{"compound": "monoclinic KRbSb2S4", "space_group": "C2", "method": "r2SCAN", "hole mass (harmonic mean over directions) [m_e]": 1.144}
{"compound": "Pt4Al7Sn", "space_group": "P-43m", "method": "TPSS", "calculated band gap [eV]": 0.0}
{"compound": "rhombohedral InAuS2", "space_group": "R-3m", "method": "r2SCANh", "calculated band gap [eV]": 1.9}
{"compound": "monoclinic Ba6SSe3Te2", "space_group": "C2/m", "method": "r2SCAN+rVV10", "remark": "doubtful: it includes the strain energy of another functional's geometry", "energy of formation [eV per atom]": -2.3}
{"compound": "tetragonal ZnSnSb2 (zinc tin antimonide)", "space_group": "I-42d", "system": "-2% uniaxial strain parallel to [110]", "experiment": "unstrained ZnSnSb2 (I-42d): band gap = 0.4 eV", "method": "HSE06", "calculated band gap [eV]": 0.4}
{"compound": "Sr4Mg2SbAs3", "space_group": "Cm", "method": "WC", "hole mass (harmonic mean over directions) [m_e]": 0.363, "energy of mixing from Sr2MgSb2 and Sr2MgAs2 in the Cmc21 structure [meV/atom]": 1.558}
{"compound": "tetragonal NbCo2Si2", "space_group": "I4/mmm", "system": "lattice parameters set to Co2HfSi2 values", "method": "vdW-DF3-opt2", "calculated band gap [eV]": 0.0}
{"compound": "Sn7S3Se4", "space_group": "R3m", "method": "PBEsol", "lowest optical phonon at the zone centre (negative if imaginary) [cm⁻¹]": 20.55}
{"compound": "cubic Zr4C3O", "space_group": "Pm-3m", "method": "MACE-MPA-0 (machine-learned potential)", "energy of formation [eV per atom]": -1.3}
{"compound": "CdTlAsSe", "space_group": "R3m", "method": "LDA", "shear modulus (Hill average) [GPa]": 17.90, "Young's modulus (Hill average) [GPa]": 48.32, "elastic constant C11 [GPa]": 84.13, "elastic constant C12 [GPa]": 43.39, "elastic constant C13 [GPa]": 35.35, "elastic constant C33 [GPa]": 87.06}
{"compound": "monoclinic Cd2SnRb2Te4", "space_group": "C2/m", "method": "HSE06", "remark": "doubtful", "hole mass (harmonic mean over directions) [m_e]": 0.680}
{"compound": "monoclinic PbSn2Ca3Te6", "space_group": "C2/m", "system": "(001) plane strained biaxially by +1%", "method": "HSE06", "longest distance from Te to its first shell of neighbours [Å]": 3.262, "strain normal to the (001) plane [%]": -0.597}
{"compound": "rhombohedral BiSbAs2", "space_group": "R3m", "method": "LDA", "lowest optical phonon at the zone centre (negative if imaginary) [cm⁻¹]": 50.98}
{"compound": "montroydite (mercury(II) oxide)", "space_group": "Pnma", "method": "vdW-DF-cx", "remark": "doubtful: it relaxed to a cell whose proportions differ from the given one's by over 8%", "lowest optical phonon at the zone centre (negative if imaginary) [cm⁻¹]": 38.58}
{"compound": "tetragonal Al5Rh4Nb", "space_group": "P4/mmm", "method": "HSE06", "volume [Å³ per atom]": 14}
{"compound": "BaZnBiH", "space_group": "P3m1", "method": "r2SCAN", "calculated band gap [eV]": 0.7}
{"compound": "tetragonal NiIrSrP2", "space_group": "I-4m2", "system": "lattice parameters set to CaIrNiP2 values", "method": "OFR2", "density of states within about 0.2 eV of the Fermi level [states/eV per atom]": 0.665}
{"compound": "rhombohedral Al5P4Sb", "space_group": "R3m", "system": "(0001) plane strained biaxially by +0.5%", "method": "PBEsol", "volume [Å³ per atom]": 22}
{"compound": "orthorhombic AlWO4", "space_group": "Cmmm", "method": "PBEsol", "energy of formation [eV per atom]": -2.5}
{"compound": "rhombohedral Al5P3Sb2", "space_group": "R3m", "system": "(10-10) plane strained biaxially by -4.5%", "method": "PBEsol", "lowest optical phonon at the zone centre (negative if imaginary) [cm⁻¹]": 29.34}
{"compound": "orthorhombic AuRb2Br3Cl", "space_group": "Amm2", "method": "PBEsol", "energy of formation [eV per atom]": -1.2}
{"compound": "rhombohedral Hg3ZnTe4", "space_group": "R3m", "method": "MACE-MPA-0 (machine-learned potential)", "lowest optical phonon at the zone centre (negative if imaginary) [cm⁻¹]": 21.43}
{"compound": "tetragonal CdAgAsO4", "space_group": "I-4", "method": "HSE06", "remark": "doubtful: two programs disagree under PBEsol", "lattice constant c [Å]": 9.653}
{"compound": "MgMoNi2C", "space_group": "P4/mmm", "method": "LDA", "calculated band gap [eV]": 0.0}